| Formula | Space group | Case | Method | Remark | Net magnetic moment [μB per atom] | experiment |
|---|---|---|---|---|---|---|
| C40 CrSi2 | P6222 | (0001) surface, 4.2 Å film | r²SCAN | - | 0.67 | - |
| hexagonal ordered Hf₀.₅Zr₀.₅Fe₂ | P-6m2, no. 187 | - | GGA-PBEsol | - | 0.92 | - |
| hexagonal Ge1 Mn1 Pd1(10-10) surface | P-62m, no. 189 | d_slab = 10.2 Å | r²SCAN | - | 1.26 | - |
| monoclinic Co2 Fe5 Ni1 Pt2 | P2/m, no. 10 | - | revPBE | - | 1.95 | - |
| Ti3Cr2N5 | C2/m | (100) surface, 4.2 Å film | GGA-PBEsol | - | 0.29 | - |
| L12 Fe₃Ge(111) surface | - | d_slab = 6.2 Å | GGA-PBE | - | 1.65 | - |
| Si1 Ti1 | - | slab cut parallel to the (100) plane, ~7 Å thick, outermost Ti replaced by V | r²SCAN+rVV10 | - | 0.43 | - |
| L10 NiFe(110) surface | - | d_slab = 8.7 Å | GGA-PBEsol | - | 1.69 | - |
| monoclinic Hf2 Mn1 Sb2 Ta3 | Pm, no. 6 | - | vdW-DF | - | 0.12 | - |
| rhombohedral P1 S3 Ti1 | R-3, no. 148 | isolated sheet, number of layers: 1 | PBE+D3(BJ) | doubtful | 0.14 | - |
| orthorhombic B2 Fe1 Ni1(010) surface | Pmc2₁, no. 26 | d_slab = 7.8 Å | GGA-PBEsol | - | 0.28 | - |
| orthorhombic O4 Ta1 Ti1(010) surface | Cmmm, no. 65 | d_slab = 10.2 Å | DFT-LDA | - | 0.10 | - |
| orthorhombic Co1 Rh1(010) surface | Amm2, no. 38 | d_slab = 7.4 Å | r²SCAN | - | 1.50 | - |
| Ni | - | - | WC | - | 0.64 | saturation moment per atom = 0.606 μB (fcc, 0 K) |
| MnB | - | (001) film, about 8 Å thick, with Co for the outermost Mn | revPBE | - | 0.76 | - |
| CoFe | - | (110) film, about 12 Å thick, with Mn for the outermost Fe | GGA-PBE | - | 2.33 | - |
| tetragonal Cr1 O4 Ta1 | I4₁md, no. 109 | - | PBE+U | - | 0.50 | - |
| tetragonal B2 Fe2 Y1 | I4/mmm, no. 139 | - | GGA-PBEsol | - | 0.24 | - |
| orthorhombic Co1 Ni1(001) surface | Pmmn, no. 59 | d_slab = 12.8 Å | GGA-PBEsol | - | 1.25 | - |
| MnAs | Pnma | - | DFT-LDA | - | 0.87 | MnAs (P63/mmc): saturation moment per atom = 1.8 μB (polycrystal, 2 K, SQUID magnetometry) |
| orthorhombic Ni3 Pd2 | Immm, no. 71 | - | GGA-PBEsol | - | 0.55 | - |
| trigonal Cr1 Mn1 Te2 | P-3m1, no. 164 | - | DFT-LDA | - | 1.95 | - |
| MnP-type CoAs | - | - | GGA-PBE | - | 0.13 | - |
| FeNi3B2 | Fmm2 | (110) surface, 3.6 Å film | GGA-PBEsol | not the ground state | 0.51 | - |